{"compound": "SnSi5C6", "space_group": "P3m1, no. 156", "method": "r2SCAN", "calculated minimum direct energy gap [eV]": 2.924}
{"compound": "Sb2O3", "space_group": "P-3m1", "observed": "Sb2O3 (orthorhombic, Pccn): optical gap = 3.3 eV", "method": "PBE+D3(BJ)-ATM", "calculated minimum direct energy gap [eV]": 0.790}
{"compound": "CdHgSe2", "space_group": "P3m1, no. 156", "method": "r2SCAN", "remark": "doubtful: the gap is so narrow that the bands may be crossed or inverted", "calculated minimum direct energy gap [eV]": 0.106}
{"compound": "AlPO4", "space_group": "P2_1, no. 4", "system": "-3% biaxial strain in the (010) plane", "method": "PBE+D4", "calculated minimum direct energy gap [eV]": 5.579}
{"compound": "rock-salt LiCl", "space_group": "Fm-3m", "observed": "band gap = 9.5 eV (rock-salt, approximate)", "method": "WC", "calculated minimum direct energy gap [eV]": 6.347}
{"compound": "GeSi2", "space_group": "C2/m, no. 12", "system": "+1.5% biaxial strain in the (001) plane", "method": "PW91", "calculated minimum direct energy gap [eV]": 1.145}
{"compound": "MgZn2O3", "space_group": "P3m1, no. 156", "system": "at 6 GPa", "observed": "MgZn2O3 (alloy, P63mc): band gap = 3.99 eV (film, optical transmission)", "method": "PBE", "calculated minimum direct energy gap [eV]": 1.384}
{"compound": "marcasite-type FeSe2", "space_group": "Pnnm", "method": "r2SCAN+SOC", "calculated minimum direct energy gap [eV]": 1.307}
{"compound": "SrFe2TiO6", "space_group": "R3, no. 146", "method": "PBE+U", "calculated minimum direct energy gap [eV]": 2.002}
{"compound": "InI3", "system": "ultrathin sheet", "method": "PBE", "calculated minimum direct energy gap [eV]": 1.944}
{"compound": "WMoSTe3", "space_group": "P3m1, no. 156", "method": "HSEsol", "calculated minimum direct energy gap [eV]": 1.223}
{"compound": "corundum-type Ga2O3", "system": "+0.75% uniaxial strain along [1-100]", "observed": "unstrained Ga2O3 (α (corundum), R-3c): smallest direct gap = 5.3 eV", "method": "PBEsol", "calculated minimum direct energy gap [eV]": 2.877}
{"compound": "Pb4BeS4Se", "space_group": "Cm", "method": "GLLB-SC", "calculated minimum direct energy gap [eV]": 1.987}
{"compound": "NaLaGe2O6", "space_group": "I-42m", "method": "PBE", "calculated minimum direct energy gap [eV]": 1.455}
{"compound": "ScYAl2N4", "space_group": "Pm, no. 6", "method": "WC", "calculated minimum direct energy gap [eV]": 2.599}
{"compound": "InGaAlN3", "space_group": "P3m1, no. 156", "method": "HSE06", "calculated minimum direct energy gap [eV]": 1.972}
{"compound": "KMgBi", "space_group": "P4/nmm, no. 129", "observed": "band gap = 0.02 eV (single crystal, 5.2 K, scanning tunnelling spectroscopy)", "method": "PBE0", "calculated minimum direct energy gap [eV]": 1.633}
{"compound": "Al3P2As", "space_group": "I-4m2, no. 119", "system": "on the lattice of Ga3P2As", "method": "HSE06@PBE", "calculated minimum direct energy gap [eV]": 2.545}
{"compound": "InGaAlP3", "space_group": "P6_3mc, no. 186", "method": "HSE06", "calculated minimum direct energy gap [eV]": 1.919}
{"compound": "InGaAl2Sb4", "space_group": "P-4m2, no. 115", "method": "WC", "calculated minimum direct energy gap [eV]": 0.211}
{"compound": "CrO3", "space_group": "Ama2, no. 40", "system": "+1.5% uniaxial strain along [001], other dimensions held", "observed": "unstrained CrO3 (Ama2): optical gap = 2.0 eV (crystalline)", "method": "HSE06", "remark": "doubtful: the step to a band edge, which was taken from another method's bands, may not hold here", "calculated minimum direct energy gap [eV]": 3.365}
{"compound": "Sn2ZnO3", "system": "ultrathin sheet, +2% biaxial strain in its plane", "method": "PBE", "calculated minimum direct energy gap [eV]": 2.218}
{"compound": "SiGe", "space_group": "P3m1, no. 156", "system": "+0.75% shear strain between [1-100] and [0001]", "method": "HSE06@PBE", "calculated minimum direct energy gap [eV]": 1.137}
{"compound": "CsSnClI2", "space_group": "P4/mmm, no. 123", "system": "at 1 GPa", "method": "r2SCAN", "calculated minimum direct energy gap [eV]": 0.355}
{"compound": "Li2ZnHfH8", "space_group": "P-1, no. 2", "system": "at 5 GPa", "method": "PBE0", "calculated minimum direct energy gap [eV]": 3.916}
{"compound": "LiH", "space_group": "Fm-3m, no. 225", "system": "+2% biaxial strain in the (001) plane", "method": "GW (G0W0@PBE)", "calculated minimum direct energy gap [eV]": 4.821}
{"compound": "Sn2GeSiO8", "space_group": "I-4", "system": "+1.6% biaxial strain in the (110) plane", "method": "HSE06@PBE", "calculated minimum direct energy gap [eV]": 3.235}
{"compound": "rhombohedral perovskite BiAlO3", "system": "+5.4% shear strain between [0001] and [1-100]", "method": "PBE", "calculated minimum direct energy gap [eV]": 2.920}
{"compound": "In2S3", "space_group": "R-3m, no. 166", "system": "on the lattice of Sb2S3", "observed": "unstrained In2S3 (β, I41/amd): smallest direct gap = 2.03 eV (300 K, optical)", "method": "PBE", "calculated minimum direct energy gap [eV]": 1.045}
{"compound": "6H-SiC", "space_group": "P63mc", "system": "started as P63mc (form 2)", "observed": "SiC (3C, F-43m): smallest direct gap = 6.0 eV (298 K)", "method": "LDA", "calculated minimum direct energy gap [eV]": 3.080}
{"compound": "MgCd2ZnSe4", "space_group": "Amm2, no. 38", "system": "-3.6% uniaxial strain along [100]", "method": "HSE06@PBE", "calculated minimum direct energy gap [eV]": 1.847}
{"compound": "SiSe2", "space_group": "P-3m1", "method": "GW (G0W0@PBE)", "calculated minimum direct energy gap [eV]": 1.783}